DFT results

Task: estimate the DFT-PBEsol result for A-La2O3 (+2.25% (0001) biaxial strain, out-of-plane dimension fixed) (remark: without LO-TO splitting).
Answer: top optical phonon 425 cm⁻¹
Measurements on unstrained La2O3 (P-3m1) find a highest zone-centre phonon of 408 cm⁻¹ (single crystal, Raman spectroscopy).

Task: estimate the PET-OMAD-S (machine-learned potential) result for In4AlPAs4 in I4mm (remark: without LO-TO splitting).
Answer: top optical phonon 310 cm⁻¹

Task: estimate the PET-OMAD-S (machine-learned potential) result for CdPbTi2 in Pmmm, No. 47 (+0.75% equibiaxial strain in (001)) (remark: without LO-TO splitting).
Answer: top optical phonon 213 cm⁻¹

Task: estimate the DFT-PBEsol result for ZnGeN2 in R3m (at 10 GPa) (remark: without LO-TO splitting).
Answer: top optical phonon 812 cm⁻¹
In experiments on ZnGeN2 (Pna21) at ambient pressure, the highest zone-centre phonon is 785.9 cm⁻¹ (single crystal, polarized micro-Raman).

Task: estimate the PBE+D3(BJ) result for 1T-Te2Ti (+1% equibiaxial strain in (0001)) (remark: without LO-TO splitting).
Answer: top optical phonon 277 cm⁻¹

Q: What does PET-OMAD-S (machine-learned potential) give for TiW6 in Fmmm, No. 69 (remark: without LO-TO splitting)?
A: The top optical phonon is 243 cm⁻¹.

Q: What does MACE-MPA-0 (machine-learned potential) give for GeNi3Si2Ti3 in P-62m, No. 189 (remark: without LO-TO splitting)?
A: The top optical phonon is 374 cm⁻¹.

Task: estimate the r2SCAN+rVV10 result for GaIn3SSe3 in P3m1, No. 156 (at a pressure of 2 GPa) (remark: without LO-TO splitting).
Answer: top optical phonon 291 cm⁻¹

Q: What does PET-OMAD-S (machine-learned potential) give for InGaAlAs3 in P3m1 (remark: without LO-TO splitting)?
A: The top optical phonon is 355 cm⁻¹.

Task: estimate the PET-OMat-S (machine-learned potential) result for a free-standing 2D crystal of GaS (in-plane strain: +3.6%, biaxial) (remark: without LO-TO splitting).
Answer: top optical phonon 322 cm⁻¹

Task: estimate the MEAM (force field) result for α-Ti in P63/mmc, No. 194 (+1.6% equibiaxial strain in (0001)) (remark: without LO-TO splitting).
Answer: top optical phonon 255 cm⁻¹

Task: estimate the DFT-PBE result for HgMgSe2 in P3m1, No. 156 (at a pressure of 1 GPa) (remark: without LO-TO splitting).
Answer: top optical phonon 266 cm⁻¹